We ran GW (G0W0 from PBEsol) on Sr3AsSb (Pm-3m) (at 2 GPa) and found that its calculated minimum vertical band gap is 0.735 eV.
We ran revPBE+D3(BJ) on Be2CsBO3F2 (R32, No. 155) and found that its calculated minimum vertical band gap is 6.295 eV. Experiment gives it an optical gap of 8.23 eV (UV absorption edge).
We ran PBE on Ga3In5Te8 (C2, No. 5) (remark: doubtful: the gap is so narrow that the bands may be crossed or inverted) and found that its calculated minimum vertical band gap is 0.395 eV.
We ran HSE06 on Hg4PbSeTe4 (R3m, No. 160) and found that its calculated minimum vertical band gap is 0.219 eV.
We ran PBE0 on Zn5Mg3O8 (Pm, No. 6) (Pm order with 42% unlike pairs) and found that its calculated minimum vertical band gap is 4.116 eV.
When Sc3LiNa2S6 (P2/m, No. 10) is calculated with HSE06, the calculated minimum vertical band gap is 0.974 eV.
We ran optB86b-vdW on AlGa3In2P6 (Cm, No. 8) (+3% uniaxial strain along [010]) and found that its calculated minimum vertical band gap is 1.061 eV.
When GeSi3O8 (P2/m, No. 10) is calculated with PBE0@PBE, the calculated minimum vertical band gap is 6.815 eV.
We ran HSE06@PBE on Al2Ga3InN6 (Cm, No. 8) (+2% uniaxial strain along [010]) and found that its calculated minimum vertical band gap is 3.031 eV.
We ran revPBE on Cd3MgS2Se2 (Amm2, No. 38) (on the lattice of MgZn3S2Se2) and found that its calculated minimum vertical band gap is 1.323 eV.
We ran r²SCAN on alpha-sodium molybdate (+2% biaxial strain in the (001) plane, other dimensions held) and found that its calculated minimum vertical band gap is 4.832 eV. As measured, unstrained Na2MoO4 (Fd-3m) has an optical gap of 4.57 eV (absorption edge from [F(R)hv]^2 plot, UV-Vis diffuse reflectance).
We ran LDA on Sc2RbCsSe4 (C2/m, No. 12) (-0.5% uniaxial strain along [001]) and found that its calculated minimum vertical band gap is 1.369 eV.
We ran GLLB-SC on titanium dioxide (TiO2) (P6222, No. 180) and found that its calculated minimum vertical band gap is 5.815 eV. In the lab, TiO2 (anatase, I41/amd) shows a smallest direct gap of 3.5 eV.
When Mg5HgTe6 (P3m1) is calculated with LDA, the calculated minimum vertical band gap is 0.870 eV.
When hafnium oxide (HfO2) (P42/nmc, No. 137) (-2% biaxial strain in the (001) plane) is calculated with PBE, the calculated minimum vertical band gap is 4.769 eV. Measurements on unstrained HfO2 (monoclinic, P21/c) find a smallest direct gap of 5.61 eV (powder, 300 K, diffuse reflectance).
We ran HSE06@PBE on In6AlGaS8 (Amm2) and found that its calculated minimum vertical band gap is 1.445 eV.
We ran r²SCAN on Al3Ga2As5 (C2, No. 5) and found that its calculated minimum vertical band gap is 1.951 eV.
We ran PBE+rVV10L on HfZrO4 (P21/m) (+2.4% biaxial strain in the (010) plane) and found that its calculated minimum vertical band gap is 4.279 eV.
We ran RPBE on a two-dimensional (2D) nanosheet of MoWS4 (-1.5% biaxial strain in its plane) and found that its calculated minimum vertical band gap is 1.870 eV.
When GaIn3PAs3 (Pmm2, No. 25) (-2% biaxial strain in the (001) plane) is calculated with PBEsol+D3 (remark: doubtful: the gap is so narrow that the bands may be crossed or inverted), the calculated minimum vertical band gap is 0.088 eV.
When niobium oxide diiodide (NbOI2) (C2, No. 5) (-1% uniaxial strain along [001]) is calculated with PBE+D3(BJ), the calculated minimum vertical band gap is 0.788 eV.
When rutile tin dioxide (P42/mnm, No. 136) is calculated with HSEsol, the calculated minimum vertical band gap is 2.632 eV. As measured, SnO2 (P42/mnm) has a band gap of 3.6 eV (tetragonal).
We ran PBE0@PBE on CdCaS2O8 (Amm2, No. 38) and found that its calculated minimum vertical band gap is 6.876 eV.
When a two-dimensional (2D) nanosheet of WSeTe (+2.25% uniaxial strain along a shortest lattice vector) is calculated with HSE06@PBE, the calculated minimum vertical band gap is 1.845 eV.
When HfZrTi2S8 (Pm) (-3.6% biaxial strain in the (001) plane) is calculated with PBE0+D3(BJ)-ATM (remark: doubtful: the step to a band edge, which was taken from another method's bands, may not hold here), the calculated minimum vertical band gap is 1.704 eV.
We ran HSEsol on zircon-type lutetium orthovanadate (I41/amd, No. 141) and found that its calculated minimum vertical band gap is 4.343 eV. In experiments on it, the band gap is 3.76 eV (optical absorption).
We ran HSE06 on Cu3TeS3Cl (R3m, No. 160) (+0.8% biaxial strain in the (0001) plane) and found that its calculated minimum vertical band gap is 1.931 eV.
We ran PBE0@PBE on matlockite PbFCl and found that its calculated minimum vertical band gap is 5.290 eV. In experiments on it, the band gap is 5.2 eV (single crystal, reflection spectroscopy).
When Sc2O2Te (I4/mmm, No. 139) (+2% uniaxial strain along [001], other dimensions held) is calculated with PW91 (remark: doubtful: the gap is so narrow that the bands may be crossed or inverted), the calculated minimum vertical band gap is 1.540 eV.
When spinel CdAl2O4 (Fd-3m) (+1.6% uniaxial strain along [001], other dimensions held) is calculated with LDA, the calculated minimum vertical band gap is 2.755 eV.
When Zn2Cd2STe3 (Pm, No. 6) is calculated with PBE, the calculated minimum vertical band gap is 0.218 eV.
When MoW3S8 (P-6m2, No. 187) (-4.5% biaxial strain in the (0001) plane, other dimensions held) is calculated with PBE0@PBE, the calculated minimum vertical band gap is 3.272 eV. Experiment gives Mo0.25W0.75S2 (alloy, P63/mmc) an optical gap of 1.9 eV (1 layer, reflectance contrast at room temperature).